Computed values

ZrTaW2Si8 [C222] by PBEsol => atomic volume 14.3 Å3/atom
BaSrTi2O6 [R3m] by HSE03 => theoretical electronic band gap 3.55 eV; vs experiment: Ba0.5Sr0.5TiO3 (alloy, Pm-3m): optical gap 3.2 eV (film, spin-coated at 8000 rpm on Si(100), annealed 850 C, reflectance Tauc plot)
HfO2 [P42/nmc], (100) surface, 9.0 Å film by LDA => theoretical direct band gap 3.260 eV; vs experiment: bulk HfO2 (monoclinic, P21/c): smallest direct gap 5.61 eV (powder, 300 K, diffuse reflectance)
Sn3SiGe4 [Cm], Bi substituting for Sn (site 1 of 3), 1 in 12 by PBE => ΔE_sub 0.53 eV
ZrVTeS7 [P1] by PBEsol => E_f -0.68 eV atom⁻¹
stannite Cu2ZnGeS4 [I-42m], neutral vacancy on the sulfur sublattice (V_S), supercell size: 32 atoms by BLYP+D3(BJ) => theoretical maximum gap around the Fermi energy 0.647 eV, theoretical occupied-unoccupied gap 0.647 eV; vs experiment: undoped Cu2ZnGeS4 (stannite, I-42m): band gap 2.25 eV (300 K, direct)
Hf3Ti2N5 [C2/m], oxygen replacing nitrogen (O_N) (site 1 of 3), substituted fraction x = 1/15 by r2SCAN => density of states within about 0.4 eV of the Fermi energy 0.391 states/eV per atom
MgLa2TiO6(11-20) [R-3], 8.4 Å thick film by PBEsol => surface energy 1.09 J m-2
Ga4AlAs5(11-20) [R3m], 8.1 Å thick film by optB88-vdW (remark: doubtful: it includes the strain energy of another functional's geometry) => surface energy 0.75 J m-2
TiP-type ZrAs [P6_3/mmc], neutral vacancy on the arsenic sublattice (V_As) (site 2 of 2), supercell size: 32 atoms by r2SCAN => average nearest-neighbor outward relaxation at the defect site 0.086 Å, displacement d_max of the most displaced host atom 0.099 Å
rhombohedral Bi(0001) [R-3m], 7.8 Å thick film by PBEsol+SOC (remark: doubtful) => density of states within about 0.2 eV of the Fermi energy 0.169 states/eV per atom
FePt2Ni2 [R-3m] by PBEsol => length of lattice vector a 2.644 Å, unit cell dimension c 31.63 Å, mass per unit volume 14.65 g/cm³, average nearest-neighbour interatomic distance 2.517 Å, minimum interatomic distance 2.439 Å
HfTi2VO8 [Cmm2], neutral O vacancy (site 4 of 4), 24-atom cell, from the pure elements by r2SCAN (remark: doubtful) => defect formation energy 3.41 eV
PbSi3C3Sn [P3m1] by rev-vdW-DF2 (remark: doubtful: the k-mesh, or the interpolation on it, may be too coarse) => density of states within about 0.2 eV of the Fermi energy 0.207 states/eV per atom
AuIn2, (111) thin film, ~11 Å thick, outermost In replaced by Sn by LDA => theoretical electronic band gap 0.00 eV
α-SnS [Pnma], (110) surface, 5.7 Å film by MS2 => electron affinity (EA) 4.48 eV; vs experiment: SnS (Pnma): electron affinity 3.65 eV (single crystal, 300 K, XPS and IPES)
Y3InN4 [I4/mmm], lead replacing indium (Pb_In), substituted fraction x = 1/4 by r2SCAN => ΔE_sub 1.56 eV
InGaMgO4 [R3m], neutral magnesium self-interstitial (Mg_i), supercell size: 28 atoms by PBEsol => displacement d_max of the most displaced host atom 0.922 Å
14H-CdI2 [P3m1], sheet, 2 layers by PET-OMat-S+D3(BJ) (machine-learned potential) => energy of cleavage 0.22 J m-2
TlGaTe2(101) [I4/mcm], 7.9 Å thick film by LDA => ionization energy 4.95 eV
skutterudite CoP3, neutral phosphorus antisite on the cobalt site (P_Co), supercell size: 32 atoms by LAK (remark: doubtful) => density of states within about 0.4 eV of the Fermi energy 0.223 states/eV per atom
LiPd7 [Fm-3m], gallium replacing lithium (Ga_Li), substituted fraction x = 1/4 by r2SCAN+rVV10 (remark: doubtful: it includes the strain energy of another functional's geometry) => ΔE_sub -0.61 eV
brucite (MgH2O2), two-dimensional (2D) nanosheet, 3 layers thick by HSE06@PBE => theoretical electronic band gap 5.06 eV
AlNbCo6 [P4/mmm], neutral vacancy on the aluminum sublattice (V_Al), vs. pure elements, 32 atoms/cell by SevenNet-l3i5 (machine-learned potential) => defect formation energy 2.51 eV